(011) orthorhombic MgCoZn surface in Imma
functional: DFT (r2SCAN)
surface energy: 1.49 J/m²

cubic NbFe3Ni12 in Im-3m
functional: DFT (r2SCAN)
volume: 11.2 Å³ per atom

monoclinic Ga2S3 in Cc
functional: hybrid DFT (HSE06)
calculated band gap: 2.93 eV
measured: band gap 3.05 eV (monoclinic, single crystal, 300 K, thermoreflectance)

M-YTaO4 in C2/c
functional: DFT (r2SCAN)
formation energy: -3.56 eV per atom
measured: formation enthalpy -2067 kJ/mol, or -3.571 eV/atom (powder, 298 K, oxide melt solution calorimetry)

hexagonal LuGaO3 in P6_3cm
functional: HSE06, with r2SCAN's spin-orbit correction
calculated band gap in the photodiode: 4.38 eV

tetragonal K2AlF5 (potassium pentafluoroaluminate) in P4/mmm, (100) surface
functional: DFT (r2SCAN)
ionization energy: 6.07 eV

rhombohedral Ti2CN in R-3m
functional: r2SCAN, harmonic
lowest optical phonon at Γ (negative if imaginary) by r2SCAN: 222 cm⁻¹
highest phonon at Γ without the LO shift by r2SCAN: 715 cm⁻¹
lowest phonon among the waves that double the cell (negative if imaginary) by r2SCAN: 156 cm⁻¹
most imaginary phonon (negative, or 0 if there is none) by r2SCAN: 0 cm⁻¹
top of the phonon spectrum by r2SCAN: 717 cm⁻¹
mean phonon frequency by r2SCAN: 423 cm⁻¹

orthorhombic Na2CuAs in Cmcm
functional: DFT (r2SCAN)
density: 3.70 g/cm³
energy above competing phases: -30 meV/atom
cohesive energy: 2.70 eV/atom

YAlSe3 in R3m
functional: r2SCAN+rVV10
bulk modulus: 37 GPa

monoclinic Ga2AlTe3 in C2/m
functional: DFT (r2SCAN)
bulk modulus: 15 GPa

tetragonal Nb3Si
functional: DFT (r2SCAN)
density: 7.49 g/cm³
energy above competing phases: 11 meV/atom
cohesive energy: 6.47 eV/atom
states at Fermi level: 0.60 per eV per atom
measured: density 7.52 g/cm³ (Ti3P type, from lattice parameters)

ThNiAl in P-62m
functional: DFT (r2SCAN)
magnetic moment: 0.00 μB per atom